{"formula": "Nb2MoReSe8", "sg": "Pmm2", "case": "neutral Re-on-Se antisite (site 2 of 4), 24-atom cell", "xc": "optB88-vdW", "near-Fermi-level density of states (DOS, window half-width ≈ 0.4 eV) [states/eV per atom]": 0.386}
{"formula": "tetragonal CoSc2Si2", "sg": "P4/mbm, No. 127", "xc": "r²SCAN", "near-Fermi-level density of states (DOS, window half-width ≈ 0.4 eV) [states/eV per atom]": 0.658}
{"formula": "tetragonal Al4Mo2Sc", "sg": "I4/mmm, No. 139", "xc": "GGA-PBEsol", "near-Fermi-level density of states (DOS, window half-width ≈ 0.4 eV) [states/eV per atom]": 0.492}
{"formula": "tetragonal In4CuMn3", "sg": "I4/mmm, No. 139", "xc": "PBEsol+SOC", "remark": "not the ground state", "near-Fermi-level density of states (DOS, window half-width ≈ 0.4 eV) [states/eV per atom]": 0.612, "max. atomic spin moment m_s [μ_B]": 3.023, "largest orbital moment magnitude on any atom [μ_B]": 0.020}
{"formula": "Mn2IrCo3Ga2", "sg": "P-4m2", "case": "neutral Co-on-Mn antisite, 32-atom cell", "xc": "r²SCAN", "near-Fermi-level density of states (DOS, window half-width ≈ 0.4 eV) [states/eV per atom]": 0.645, "degree of spin polarisation around E_F [%]": -3.80, "total spin moment per cell [μ_B]": 37.3, "max. atomic spin moment m_s [μ_B]": 3.292}
{"formula": "CaNb2Ru3", "sg": "P4/mmm", "xc": "WC", "near-Fermi-level density of states (DOS, window half-width ≈ 0.4 eV) [states/eV per atom]": 0.649}
{"formula": "hexagonal NiCoLa", "sg": "P-6m2, No. 187", "case": "Au_Co defect, sublattice concentration 1/8", "xc": "GGA-PBEsol", "near-Fermi-level density of states (DOS, window half-width ≈ 0.4 eV) [states/eV per atom]": 1.020}
{"formula": "cubic GaMn4Ta", "sg": "F-43m, No. 216", "xc": "r²SCAN", "near-Fermi-level density of states (DOS, window half-width ≈ 0.4 eV) [states/eV per atom]": 0.891, "degree of spin polarisation around E_F [%]": 45.13, "max. atomic spin moment m_s [μ_B]": 1.258}
{"formula": "orthorhombic W5TaAs6", "sg": "Amm2, No. 38", "xc": "vdW-DF-C09", "near-Fermi-level density of states (DOS, window half-width ≈ 0.4 eV) [states/eV per atom]": 0.559}
{"formula": "tetragonal AuGeAs2", "sg": "I-42d, No. 122", "xc": "r2SCAN+SOC", "near-Fermi-level density of states (DOS, window half-width ≈ 0.4 eV) [states/eV per atom]": 0.404}
{"formula": "rhombohedral ordered Ta1.5Nb1.5Pt", "sg": "R32, No. 155", "xc": "vdW-DF-C09", "near-Fermi-level density of states (DOS, window half-width ≈ 0.4 eV) [states/eV per atom]": 1.034}
{"formula": "trigonal Cu3Ag5Co4", "sg": "P3m1, No. 156", "case": "Fe_Cu defect (site 3 of 3), 11.1% Fe doping", "xc": "r²SCAN", "near-Fermi-level density of states (DOS, window half-width ≈ 0.4 eV) [states/eV per atom]": 0.542, "degree of spin polarisation around E_F [%]": -51.12, "total spin moment per cell [μ_B]": 25.59, "max. atomic spin moment m_s [μ_B]": 3.108}
{"formula": "Hf2WSi3C6", "sg": "P3m1", "case": "B substituting for Si (site 2 of 3), 1 in 9", "xc": "HSE", "near-Fermi-level density of states (DOS, window half-width ≈ 0.4 eV) [states/eV per atom]": 0.113}
{"formula": "monoclinic Sc4Sb2PS", "sg": "P2/m, No. 10", "case": "Sb_S^{0} defect, 32-atom host supercell", "xc": "r2SCAN+SOC", "near-Fermi-level density of states (DOS, window half-width ≈ 0.4 eV) [states/eV per atom]": 0.294}
{"formula": "Mg2Zr4CN", "sg": "P-3m1", "xc": "HSE", "near-Fermi-level density of states (DOS, window half-width ≈ 0.4 eV) [states/eV per atom]": 0.459}
{"formula": "tetragonal IrPtBaGe2", "sg": "I-4m2, No. 119", "case": "Ir_i^{0} defect, 25-atom host supercell", "xc": "N12", "near-Fermi-level density of states (DOS, window half-width ≈ 0.4 eV) [states/eV per atom]": 0.398}
{"formula": "Y6NiSn2", "sg": "P-62m", "case": "neutral Y vacancy (14-fold site), 27-atom cell", "xc": "r²SCAN", "near-Fermi-level density of states (DOS, window half-width ≈ 0.4 eV) [states/eV per atom]": 1.077}
{"formula": "Ti2Hf2Se7Te", "case": "two-dimensional (2D) nanosheet", "xc": "vdW-DF3-opt2", "near-Fermi-level density of states (DOS, window half-width ≈ 0.4 eV) [states/eV per atom]": 0.342}
{"formula": "orthorhombic Al4RhNiIr", "sg": "Amm2, No. 38", "xc": "GGA-PBEsol", "near-Fermi-level density of states (DOS, window half-width ≈ 0.4 eV) [states/eV per atom]": 0.394}
{"formula": "Nb3Au2", "sg": "I4/mmm", "case": "La substituting for Nb (next to 5 Au and 9 Nb), 1 in 15", "xc": "GGA-PBEsol", "near-Fermi-level density of states (DOS, window half-width ≈ 0.4 eV) [states/eV per atom]": 0.693}
{"formula": "HfMoNi6", "sg": "P-6m2", "case": "Mn substituting for Ni (site 1 of 2), 1 in 18", "xc": "r²SCAN", "near-Fermi-level density of states (DOS, window half-width ≈ 0.4 eV) [states/eV per atom]": 0.740}
{"formula": "Fe10CoNi", "sg": "P-1", "xc": "GGA-PBEsol", "remark": "doubtful: it relaxed to a cell whose proportions differ from the given one's by over 8%", "near-Fermi-level density of states (DOS, window half-width ≈ 0.4 eV) [states/eV per atom]": 0.915, "degree of spin polarisation around E_F [%]": -8.24, "G_VRH [GPa]": 90.15, "Hill-averaged Young's modulus [GPa]": 232.7, "maximum phonon frequency at Γ (simulation cell) [cm^-1]": 319.9, "max. atomic spin moment m_s [μ_B]": 2.508}
{"formula": "trigonal Pt4HfSe10", "sg": "P-3m1, No. 164", "case": "V_Pt^{0} defect (site 1 of 2), 45-atom host supercell", "xc": "rVV10", "near-Fermi-level density of states (DOS, window half-width ≈ 0.4 eV) [states/eV per atom]": 0.302}
{"formula": "orthorhombic InZn4Pt3Sr2", "sg": "C222, No. 21", "case": "Ni_Zn defect (site 1 of 3), sublattice concentration 1/12", "xc": "r²SCAN", "near-Fermi-level density of states (DOS, window half-width ≈ 0.4 eV) [states/eV per atom]": 0.435}
{"formula": "monoclinic Bi2Cu2LaS2O4", "sg": "C2/m, No. 12", "xc": "r2SCAN+D3(BJ)", "near-Fermi-level density of states (DOS, window half-width ≈ 0.4 eV) [states/eV per atom]": 0.358}
{"formula": "trigonal CrNb2Ta3C6", "sg": "P3m1, No. 156", "case": "Cr_Ta^{0} defect (site 2 of 3), 48-atom host supercell", "xc": "HSE", "near-Fermi-level density of states (DOS, window half-width ≈ 0.4 eV) [states/eV per atom]": 0.235, "degree of spin polarisation around E_F [%]": -5.61, "total spin moment per cell [μ_B]": 12.84, "max. atomic spin moment m_s [μ_B]": 2.598}
{"formula": "tetragonal Nb2Hf2CN3", "sg": "P4/mmm, No. 123", "case": "Nb_Hf^{0} defect (next to 2 C and 4 N), 32-atom host supercell", "xc": "r²SCAN", "near-Fermi-level density of states (DOS, window half-width ≈ 0.4 eV) [states/eV per atom]": 0.382}
{"formula": "D019 SnFe3", "sg": "P63/mmc, No. 194", "xc": "r²SCAN", "near-Fermi-level density of states (DOS, window half-width ≈ 0.4 eV) [states/eV per atom]": 0.542, "degree of spin polarisation around E_F [%]": -31.29, "max. atomic spin moment m_s [μ_B]": 2.794, "experimental value": "ordered moment 2.27 μB (single crystal, for Fe, 2 K, SQUID saturation magnetisation per Fe)"}
{"formula": "rhombohedral Al2Nb2Ti3C3", "sg": "R-3m, No. 166", "case": "Nb_Al^{0} defect, 40-atom host supercell", "xc": "GGA-PBEsol", "near-Fermi-level density of states (DOS, window half-width ≈ 0.4 eV) [states/eV per atom]": 0.437}
{"formula": "hexagonal InPd6Sb", "sg": "P-6m2, No. 187", "xc": "HSEsol", "near-Fermi-level density of states (DOS, window half-width ≈ 0.4 eV) [states/eV per atom]": 0.293}
{"formula": "monoclinic ordered ScSi0.5Ge0.5", "sg": "Pm, No. 6", "xc": "LAK", "near-Fermi-level density of states (DOS, window half-width ≈ 0.4 eV) [states/eV per atom]": 0.457}
{"formula": "rhombohedral SnZr4S8", "sg": "R-3m, No. 166", "case": "Zr_i^{0} defect, 26-atom host supercell", "xc": "MS1", "near-Fermi-level density of states (DOS, window half-width ≈ 0.4 eV) [states/eV per atom]": 0.449}